DFT results

According to GGA-PBEsol, Cl substituting for N in BaPdN (P42/mmc) (1 in 8) has a substitution energy of -0.75 eV.
According to GGA-PBEsol, a neutral In vacancy (site 1 of 3) in In5AlSb6 (P-4m2) (vs. pure elements, 24 atoms/cell) (remark: doubtful) has a formation energy of 2.28 eV.
At the GGA-PBEsol level, Mg4As7P (P1) shows a bulk modulus of 47 GPa.
According to r²SCAN, the (010) surface of Sc3AsTe3 (P21/m) (slab thickness = 9.9 Å) has an electron affinity of 4.97 eV.
At the HSE level, Cr2Mn3Al (P4/mmm) shows a calculated band gap of 0.00 eV.
At the r2SCAN+SOC level, a neutral Si vacancy (9-fold site) in HfRh6Si4 (P-6m2) (33-site supercell) shows a density of states within about 0.4 eV of the Fermi level of 0.434 states/eV per atom.
At the r²SCAN level, the (110) surface of Ta5WC6 (C2/m) (slab thickness = 8.9 Å) shows a mean distance to the nearest neighbour of 2.075 Å, a distance between the film's outermost nuclei of 8.047 Å and a shortest distance between two atoms of 1.982 Å.
According to MS0, NaSnF2Br (P21/m) has a mean electron effective mass of 0.79 m_e.
At the MACE-MPA-0+D3(BJ) (machine-learned potential) level, a neutral Mg vacancy in Mg2Pb3S4Se (C2/m) (vs. pure elements, 30 atoms/cell) shows a formation energy of 3.66 eV.
According to HSE, the neutral H interstitial in Sr2CuSi (R3m) (28-site supercell) has a density of states within about 0.4 eV of the Fermi level of 0.465 states/eV per atom.
According to r²SCAN, CsCoCl3 (P63/mmc) has a density of states within about 0.4 eV of the Fermi level of 0.083 states/eV per atom, a spin polarisation near the Fermi level of -98.42 % and a largest spin moment on one atom of 2.620 μB. In experiments on CsCoCl3 (P63/mmc), the ordered moment is 3.11 μB (single crystal, for Co, neutron diffraction).
According to r2SCAN+rVV10, W-site Sn (next to 6 Te) in W2Mo2STe7 (P3m1) (substitution level 1/6) has a substitution energy of 3.02 eV.